DFT results

| formula | symmetry | system | functional | remark | atomic volume [A^3/atom] | expt. |
|---|---|---|---|---|---|---|
| Ga2AlNSb2 | I-4m2 | - | DFT (PBE) | - | 23 | - |
| AgCuSn2 | P-3m1 | - | DFT (PBEsol) | - | 20 | - |
| hexagonal MoTaN₂ | P6₃/mmc | - | LAK | - | 11 | - |
| tetragonal BaSnF₄ (barium tetrafluorostannate) | P4/nmm | - | PET-OMat-S+D3(BJ) (machine-learned potential) | - | 17 | - |
| hexagonal NaTaSeS | P6̄m2 | - | PET-OMAD-S+D3(BJ) (machine-learned potential) | - | 18 | - |
| orthorhombic TiVO₄ | Pmn2₁ | - | PET-OMat-S (machine-learned potential) | - | 11 | - |
| rhombohedral InGaZnO₄ (IGZO) | R3m | +2.4% uniaxial strain along [11-20] | DFT (PBE) | - | 12 | - |
| 4H-SiC | P63mc | at 6 GPa | Vashishta (force field) | - | 10 | SiC (R3m) at ambient pressure: volume = 10.33 Å³/atom (diffraction) |
| trigonal GeSSe | P3m1 | - | PBE+D3(BJ) | - | 21 | - |
| monoclinic ZrTi₂N₃ | C2/m | - | CHGNet 0.3.0 (machine-learned potential) | - | 11 | - |
| cubic Ag₂S (silver sulphide) | Pn3̄m | - | DFT (PBE) | doubtful | 27 | Ag2S (P21/c): volume = 18.93 Å³/atom (diffraction) |
| AgGaOTe | R3m | at 8 GPa | MACE-MPA-0 (machine-learned potential) | - | 17 | - |